How well do first-principles methods describe V3AuN (Pm-3m)?

Lattice constant a. Calculations give 3.923 Å with DFT-PBEsol. Measurements give 3.962 Å.